With DFT (PBEsol), we obtain for CaCuSn in P4/nmm an energy of formation of -0.46 eV per atom. Calculations on 2-MnP4 in P-1 with r2SCANh yield a volume of 14.4 Å³ per atom. Experimentally, it has a volume of 14.61 Å³/atom (diffraction). With PET-OMat-S (machine-learned potential), we obtain for MgSrCu₂ in P6₃/mmc an energy of formation of -0.09 eV per atom. With hybrid DFT (HSE06), we obtain for 2H-zinc sulfide (+2.4% uniaxial strain along [11-20], other dimensions held) a calculated smallest direct gap of 3.166 eV. Experimentally, unstrained ZnS (2H, P63mc) has a band gap of 3.91 eV (2 K, gap at Gamma). Calculations on Sr₂Ag in Pnnm (at 4 GPa) with DFT (r2SCAN) yield a density of states within about 0.2 eV of the Fermi level of 0.705 states/eV per atom. Calculations on Zn₆SeO₅ in P31m with DFT (r2SCAN) yield a mean lattice thermal conductivity at 300 K of 11.97 W/(m K), a lattice thermal conductivity across the c axis at 300 K of 11.64 W/(m K), a lattice thermal conductivity along the c axis at 300 K of 12.63 W/(m K) and a mean lattice thermal conductivity at 300 K with a single isotope of each element of 12.46 W/(m K). Calculations on ordered Cd₀.₆Hg₀.₄S₀.₈Te₀.₂ in Imm2 (at 4 GPa) with DFT (PBEsol) yield a volume of 25.0 Å³ per atom. Calculations on CsNa2BN2 in I4/mmm with DFT (PBEsol) yield a bulk modulus of 44 GPa. With vdW-DF-C09, we obtain for ordered Zr₀.₅Ti₀.₅S₂Br₂ in C2 (remark: doubtful) a mean electron mass of 1.72 electron masses. Calculations on PbGeSi₂O₈ in Immm with DFT (r2SCAN) yield a density of 6.668 g/cm³, a mean distance to the nearest neighbour of 1.832 Å, a lattice constant a of 5.825 Å, a lattice constant b of 6.182 Å, a lattice constant c of 6.418 Å and a mean distance from the Pb site to its 6 nearest neighbours of 2.080 Å. With DFT (PBEsol), we obtain for TaMoRu₃Ir₃ in P-6m2 a resistivity at 300 K of 20.1 μΩ cm. Calculations on La₃YLu₂Sb₃Bi₃ in Cm with hybrid DFT (HSE06) yield a calculated band gap of 0.00 eV.